| formula | symmetry | case | method | remark | computed bandgap [eV] | experimental value |
|---|---|---|---|---|---|---|
| PPbPt₅ | No. 123 | -1.2% biaxial strain in the (110) plane | SG4 | - | 0.00 | - |
| CsRb3Gd4S8 | R-3m | - | DFT-HSE06 | - | 2.94 | - |
| CdSe₄TiZn | No. 82 | - | DFT-HSE06 | - | 2.08 | - |
| Cd4SeTeS2 | Amm2 | +1.6% biaxial strain in the (100) plane, other dimensions held | HSE06@PBE | - | 0.93 | - |
| FeSe₂Tl₂ | No. 72 | on the lattice of K2FeSe2 | DFT-HSE06 | - | 1.06 | - |
| Hg₆S₂Se₃Te | No. 6 | - | DFT-PBEsol | - | 0.00 | - |
| As₂Fe₃O₈ | No. 2 | +1% biaxial strain in the (001) plane | DFT-PBEsol | - | 0.00 | - |
| ordered NiS₀.₅Se₀.₅ | No. 119 | - | N12-SX | doubtful | 1.19 | - |
| Nb6GeSb | Pm-3 | - | DFT-r2SCAN | - | 0.00 | - |
| hexagonal Al₄C₄Si | - | +1% uniaxial strain along [0001] | DFT (LDA) | - | 1.09 | unstrained Al4C4Si (hexagonal, P63mc): band gap 2.4 eV (single crystal, UV-Vis-NIR transmittance) |
| Cl₃HgK | No. 221 | - | DFT-HSE06 | doubtful | 0.67 | - |
| FeRuCo16 | C2/m | - | HISS | - | 0.00 | - |
| AsGa₂In₃Sb₄ | No. 44 | - | DFT-HSE06 | - | 0.19 | - |
| MgPbSe₂Sn₃Te₃ | No. 38 | - | DFT-HSE06 | - | 0.59 | - |
| HgS₃TeZn₃ | No. 160 | -1.6% biaxial strain in the (0001) plane | DFT-PBEsol | - | 0.00 | - |
| Ni3CuSn3 | Cm | - | DFT-r2SCAN | - | 0.00 | - |
| Hf₃S₂Se₂Te₂ | No. 156 | +1.8% shear strain between [1-100] and [0001] | DFT (LDA) | - | 0.00 | - |
| Cu₂Ge | No. 189 | - | DFT-HSE06 | - | 0.00 | - |
| GaLi₂ScSe₂Te₂ | No. 1 | - | DFT-r2SCAN | - | 1.30 | - |
| AlNi₄Pt₃ | No. 25 | - | DFT-HSE06 | - | 0.00 | - |
| KAgTlAlS4 | I-4 | - | WC | - | 1.19 | - |
| Au₂Se₂SiTe₂Zn | No. 5 | - | PBEsol+U | - | 0.83 | - |
| Fe-langasite Fe₃O₁₄SbSi₂Sr₃ | - | spins up-up-down | DFT-HSE06 | - | 4.02 | - |
| CoCu₈ | No. 139 | - | PBEsol+DMFT | - | 0.00 | - |
| AlGaNp | No. 191 | P6/mmm order with 40% unlike pairs | DFT-HSE06 | - | 0.00 | - |
| Pd₃S₅Se | No. 146 | +2% biaxial strain in the (0001) plane | DFT-r2SCAN | - | 0.00 | - |
| BGaIn₂NP₃ | No. 1 | +2% biaxial strain in the (010) plane | GW (G0W0@r2SCAN) | - | 0.67 | - |
| SrBiO3 | P21/c | +2.25% shear strain between [100] and [010] | DFT-HSE06 | - | 1.35 | - |
| NbPtS₈Sn₂ | No. 10 | - | LAK | - | 0.00 | - |
| beta-beryllium oxide | - | +1% biaxial strain in the (001) plane, other dimensions held | GW (G0W0@PBEsol) | - | 9.76 | unstrained BeO (P63mc): band gap 10.6 eV |
| AlFS | No. 2 | - | r2SCAN+D3(BJ) | - | 4.46 | - |
| Hg₂MgSe₆Zn₃ | No. 25 | - | evGW0@r2SCAN | - | 1.53 | - |